Computed values

formula	space group	case	theory	result	measured
Al2Ga2PAs3	F-43m	-	DFT-PBEsol	shear modulus (Hill average) 42.89 GPa; Young's modulus (Hill average) 107.9 GPa; elastic constant C11 113.7 GPa; elastic constant C12 54.75 GPa; elastic constant C44 55.15 GPa	-
C1b MnPtSn	-	-	MACE-MPA-0 (machine-learned potential)	shear modulus (Hill average) 26.79 GPa; Young's modulus (Hill average) 73.94 GPa; elastic constant C11 131.5 GPa; elastic constant C12 88.67 GPa; elastic constant C44 31.11 GPa; Poisson's ratio (Hill average) 0.380	-
θ-Al2Cu	I4/mcm	-	PET-OMAD-S (machine-learned potential)	shear modulus (Hill average) 35.33 GPa; Young's modulus (Hill average) 94.94 GPa; elastic constant C11 150.9 GPa; elastic constant C12 76.37 GPa; elastic constant C13 75.62 GPa; elastic constant C33 154.9 GPa	shear modulus = 41.4 GPa (4.2 K, ultrasonic pulse-echo), Young's modulus = 103 GPa
Ti6SnBi2	P-62m	-	DFT-r2SCAN	shear modulus (Hill average) 30.41 GPa; Young's modulus (Hill average) 83.46 GPa; elastic constant C11 153.3 GPa; elastic constant C12 114.6 GPa; elastic constant C13 78.20 GPa; elastic constant C33 140.7 GPa	-
orthorhombic Ta5VPtSb	Pmm2, no. 25	-	SevenNet-l3i5 (machine-learned potential)	shear modulus (Hill average) 55.06 GPa; Young's modulus (Hill average) 150.9 GPa; Poisson's ratio (Hill average) 0.370; longitudinal speed of sound in a polycrystal 4.219 km/s; transverse speed of sound in a polycrystal 1.916 km/s; elastic Debye temperature 247.2 K	-
elpasolite Cs2NaScCl6	-	at the lattice parameters of Cs2NaTbCl6	PET-OMat-S (machine-learned potential)	shear modulus (Hill average) 7.25 GPa; Young's modulus (Hill average) 18.13 GPa; elastic constant C11 20.43 GPa; elastic constant C12 7.95 GPa; elastic constant C44 8.01 GPa; Poisson's ratio (Hill average) 0.251	-
cubic LiLuPtGe	F-43m, no. 216	at the lattice parameters of LiLuNiGe	optB86b-vdW	shear modulus (Hill average) 67.64 GPa; Young's modulus (Hill average) 180.4 GPa; elastic constant C11 229.7 GPa; elastic constant C12 155.5 GPa; elastic constant C44 101.1 GPa	-
trigonal In5AlP4Sb2	P3m1, no. 156	at the lattice parameters of In5AlAs4Sb2	PET-OMAD-S (machine-learned potential)	shear modulus (Hill average) 23.77 GPa; Young's modulus (Hill average) 59.42 GPa; elastic constant C11 71.76 GPa; elastic constant C12 23.37 GPa; elastic constant C13 19.85 GPa; elastic constant C33 87.56 GPa	-
rhombohedral Ba6Mn2N6O	R-3, no. 148	-	PET-OMat-S (machine-learned potential)	shear modulus (Hill average) 26.36 GPa; Young's modulus (Hill average) 67.04 GPa; elastic constant C11 93.87 GPa; elastic constant C12 29.08 GPa; elastic constant C13 31.01 GPa; elastic constant C33 73.10 GPa	-
CaTi2O5	P-1	-	rigid-ion Morse (force field)	shear modulus (Hill average) 58.55 GPa; Young's modulus (Hill average) 149.3 GPa; Poisson's ratio (Hill average) 0.276; longitudinal speed of sound in a polycrystal 7.261 km/s; transverse speed of sound in a polycrystal 4.042 km/s; elastic Debye temperature 577.4 K	-
Sr2Mg2ZnHg3Si4	Cm	-	PET-OMat-S (machine-learned potential)	shear modulus (Hill average) 19.26 GPa; Young's modulus (Hill average) 51.29 GPa; Poisson's ratio (Hill average) 0.332; longitudinal speed of sound in a polycrystal 3.508 km/s; transverse speed of sound in a polycrystal 1.761 km/s; elastic Debye temperature 208.8 K	-
Sc4AuNi2Zn	R-3m	-	SevenNet-0 (machine-learned potential)	shear modulus (Hill average) 15.82 GPa; Young's modulus (Hill average) 44.97 GPa; elastic constant C11 114.1 GPa; elastic constant C12 82.84 GPa; elastic constant C13 83.61 GPa; elastic constant C33 129.7 GPa	-
FeRh4AuGa2	P4/mmm	-	DFT-PBEsol	shear modulus (Hill average) 58.74 GPa; Young's modulus (Hill average) 161.6 GPa; elastic constant C11 286.2 GPa; elastic constant C12 144.1 GPa; elastic constant C13 212.0 GPa; elastic constant C33 250.7 GPa	-
trigonal GaB3N3As	P3m1, no. 156	-	GFN1-xTB (tight binding)	shear modulus (Hill average) 100.9 GPa; Young's modulus (Hill average) 256.1 GPa; elastic constant C11 303.6 GPa; elastic constant C12 130.0 GPa; elastic constant C13 95.66 GPa; elastic constant C33 420.0 GPa	-
trigonal NaMgBiI6	P312, no. 149	-	DFT-PBEsol	shear modulus (Hill average) 6.20 GPa; Young's modulus (Hill average) 16.35 GPa; elastic constant C11 28.61 GPa; elastic constant C12 13.96 GPa; elastic constant C13 9.14 GPa	-
monoclinic MnFe4	C2/m, no. 12	-	MACE-MPA-0 (machine-learned potential)	shear modulus (Hill average) 81.79 GPa; Young's modulus (Hill average) 203.0 GPa; Poisson's ratio (Hill average) 0.241; longitudinal speed of sound in a polycrystal 5.467 km/s; transverse speed of sound in a polycrystal 3.194 km/s; elastic Debye temperature 466.8 K	-
NaInMoF6	P312	on the lattice of NaInTiF6	DFT-PBEsol	shear modulus (Hill average) 8.24 GPa; Young's modulus (Hill average) 22.39 GPa; elastic constant C11 44.85 GPa; elastic constant C12 30.93 GPa; elastic constant C13 20.85 GPa; elastic constant C33 24.60 GPa	-
cubic MoCd6	Fm-3m, no. 225	-	DFT-r2SCAN	shear modulus (Hill average) 38.21 GPa; Young's modulus (Hill average) 99.22 GPa; elastic constant C11 113.8 GPa; elastic constant C12 66.17 GPa; elastic constant C44 52.49 GPa; Poisson's ratio (Hill average) 0.298	-
orthorhombic CdZr3O	Cmcm, no. 63	-	MACE-MPA-0 (machine-learned potential)	shear modulus (Hill average) 50.38 GPa; Young's modulus (Hill average) 133.2 GPa; Poisson's ratio (Hill average) 0.322; longitudinal speed of sound in a polycrystal 5.146 km/s; transverse speed of sound in a polycrystal 2.636 km/s; elastic Debye temperature 332.9 K	-
trigonal Cs2PtTeO6	P-3m1, no. 164	-	DFT-r2SCAN	shear modulus (Hill average) 14.26 GPa; Young's modulus (Hill average) 37.95 GPa; elastic constant C11 42.39 GPa; elastic constant C12 19.18 GPa; elastic constant C13 6.93 GPa; elastic constant C33 260.8 GPa	-
TiMo15	Pm-3m	-	PET-OMAD-S (machine-learned potential)	shear modulus (Hill average) 89.04 GPa; Young's modulus (Hill average) 238.6 GPa; elastic constant C11 411.4 GPa; elastic constant C12 165.9 GPa; elastic constant C44 71.66 GPa; Poisson's ratio (Hill average) 0.340	-
Sc5SnTe4	I4/m	-	PET-OMat-S (machine-learned potential)	shear modulus (Hill average) 27.54 GPa; Young's modulus (Hill average) 71.62 GPa; elastic constant C11 117.8 GPa; elastic constant C12 35.97 GPa; elastic constant C13 21.03 GPa; elastic constant C33 146.7 GPa	-
MgIn2GaSn2	Ibam	-	PET-OMat-S (machine-learned potential)	shear modulus (Hill average) 6.58 GPa; Young's modulus (Hill average) 18.64 GPa; Poisson's ratio (Hill average) 0.417; longitudinal speed of sound in a polycrystal 2.811 km/s; transverse speed of sound in a polycrystal 1.059 km/s; elastic Debye temperature 120.0 K	-
rock-salt BeO	-	-	DFT (LDA)	shear modulus (Hill average) 182.8 GPa; Young's modulus (Hill average) 447.6 GPa; elastic constant C11 369.9 GPa; elastic constant C12 221.1 GPa; elastic constant C44 328.4 GPa	BeO (P63mc): Young's modulus = 310 GPa (ceramic); BeO (wurtzite, P63mc): shear modulus = 167 GPa
Rb3NbO8	I-42m	-	DFT-PBEsol	shear modulus (Hill average) 14.26 GPa; Young's modulus (Hill average) 37.18 GPa; elastic constant C11 73.89 GPa; elastic constant C12 23.58 GPa; elastic constant C13 15.21 GPa	-
cubic BaSnO3	-	external pressure of 2 GPa	DFT (LDA)	shear modulus (Hill average) 110.8 GPa; Young's modulus (Hill average) 273.2 GPa; elastic constant C11 328.2 GPa; elastic constant C12 91.07 GPa; elastic constant C44 106.0 GPa	BaSnO3 (Pm-3m) at ambient pressure: shear modulus = 99.9 GPa (polycrystal, 95% dense, ultrasonic pulse-echo), Young's modulus = 244 GPa (ceramic, 298 K, 95% dense)
cubic NaCaTlSi	F-43m, no. 216	-	DFT-PBEsol	shear modulus (Hill average) 23.07 GPa; Young's modulus (Hill average) 57.46 GPa; elastic constant C11 66.58 GPa; elastic constant C12 23.18 GPa; elastic constant C44 24.03 GPa; Poisson's ratio (Hill average) 0.246	-
tetragonal CdIn2O4	P-42m, no. 111	-	MACE-MPA-0 (machine-learned potential)	shear modulus (Hill average) 20.39 GPa; Young's modulus (Hill average) 54.79 GPa; elastic constant C11 71.11 GPa; elastic constant C12 58.26 GPa; elastic constant C13 48.16 GPa; elastic constant C33 75.18 GPa	-
tetragonal Ti4CuAl	P4/mmm, no. 123	-	EAM (force field)	shear modulus (Hill average) 24.97 GPa; Young's modulus (Hill average) 67.78 GPa; elastic constant C11 100.1 GPa; elastic constant C12 55.99 GPa; elastic constant C13 78.40 GPa; elastic constant C33 94.67 GPa	-
Mg3Pt2Al4	C2/m	-	SevenNet-0 (machine-learned potential)	shear modulus (Hill average) 24.12 GPa; Young's modulus (Hill average) 65.87 GPa; Poisson's ratio (Hill average) 0.365; longitudinal speed of sound in a polycrystal 4.282 km/s; transverse speed of sound in a polycrystal 1.973 km/s; elastic Debye temperature 257.4 K	-
tetragonal Ta2Pd2AlIn	P-4m2, no. 115	-	DFT-r2SCAN	shear modulus (Hill average) 69.97 GPa; Young's modulus (Hill average) 183.3 GPa; elastic constant C11 262.1 GPa; elastic constant C12 95.52 GPa; elastic constant C13 123.7 GPa	-
Kr	Fm-3m	at 4 GPa	CHGNet 0.3.0+D3(BJ) (machine-learned potential)	shear modulus (Hill average) 3.69 GPa; Young's modulus (Hill average) 10.27 GPa; elastic constant C11 19.19 GPa; elastic constant C12 14.45 GPa; elastic constant C44 4.96 GPa; Poisson's ratio (Hill average) 0.393	-